How well do first-principles methods describe LaVO4 (P21/c)?

### Highest zone-center phonon (calculated without LO-TO splitting)
| source | value | notes |
|---|---|---|
| r²SCAN | 897 cm⁻¹ | calculated |
| revPBE | 852 cm⁻¹ | calculated |
| SCAN | 902 cm⁻¹ | calculated |
| PET-OMat, harmonic, on a structure that the potential relaxed and DFT didn't | 863 cm⁻¹ | calculated |
| r2SCAN+D4 | 901 cm⁻¹ | calculated |
| rev-vdW-DF2 | 875 cm⁻¹ | calculated |
| optB86b-vdW | 876 cm⁻¹ | calculated |
| GGA-PBE | 865 cm⁻¹ | calculated |
| MS2 | 893 cm⁻¹ | calculated |
| GGA-PBEsol | 885 cm⁻¹ | calculated |
| LAK | 889 cm⁻¹ | calculated |
| PBE0 | 922 cm⁻¹ | calculated |
| LDA | 902 cm⁻¹ | calculated |
| HSE | 920 cm⁻¹ | calculated |
| experiment | 881 cm⁻¹ | monazite, infrared |
| experiment | 874.1 cm⁻¹ | monoclinic monazite, powder, 300 K, Raman spectroscopy |

### Volume
| source | value | notes |
|---|---|---|
| GGA-PBE | 14.24 Å³/atom | calculated |
| PBE0 | 13.9 Å³/atom | calculated |
| MS2 | 13.78 Å³/atom | calculated |
| vdW-DF3-opt2 | 13.81 Å³/atom | calculated |
| B3LYP | 14.37 Å³/atom | calculated |
| HSE06+D3 | 13.49 Å³/atom | calculated |
| r²SCAN | 13.93 Å³/atom | calculated |
| HSE | 13.91 Å³/atom | calculated |
| GGA-PBEsol | 13.61 Å³/atom | calculated |
| optB88-vdW | 14 Å³/atom | calculated |
| LDA | 13.19 Å³/atom | calculated |
| r2SCAN+D4 | 13.8 Å³/atom | calculated |
| r2SCAN+U | 13.93 Å³/atom | calculated |
| vdW-DF2 | 14.92 Å³/atom | calculated |
| experiment | 13.90 Å³/atom | 293 K, diffraction |
| experiment | 13.91 Å³/atom | diffraction |

### Band gap
| source | value | notes |
|---|---|---|
| PBE0 | 6.05 eV | calculated |
| GGA-PBE | 3.48 eV | calculated |
| mTASK, on the r2SCAN structure | 4.57 eV | calculated |
| an optimally tuned hybrid with spin-orbit coupling, on the r2SCAN structure | 5.71 eV | calculated |
| PBEsol with its own U and V, on the r2SCAN structure | 4.40 eV | calculated |
| vdW-DF-cx | 3.51 eV | calculated |
| LDA | 3.57 eV | calculated |
| DD-r2SCANH with spin-orbit coupling | 6.08 eV | calculated |
| rev-vdW-DF2 | 3.48 eV | calculated |
| r2SCANh | 4.91 eV | calculated |
| PBE+U | 3.54 eV | calculated |
| GW (G0W0 from r2SCAN) | 5.72 eV | calculated |
| r²SCAN | 3.94 eV | calculated |
| GGA-PBEsol | 3.53 eV | calculated |
| experiment | 3.4 eV | optical gap, roughly, from a Tauc plot that assumes an indirect gap, at room temperature, by diffuse reflectance, on a polycrystal |
| experiment | 3.5 eV | monoclinic monazite, powder |

### Thermal expansion at 300 K
| source | value | notes |
|---|---|---|
| r²SCAN | 8.2 10⁻⁶/K | calculated |
| experiment | 9.74 10⁻⁶/K | 303 to 1173 K, high-temperature powder XRD |

### Bulk modulus
| source | value | notes |
|---|---|---|
| r²SCAN | 105 GPa | calculated |
| r2SCAN+U | 105 GPa | calculated |
| experiment | 106 GPa | equation of state |
| experiment | 99 GPa | equation of state |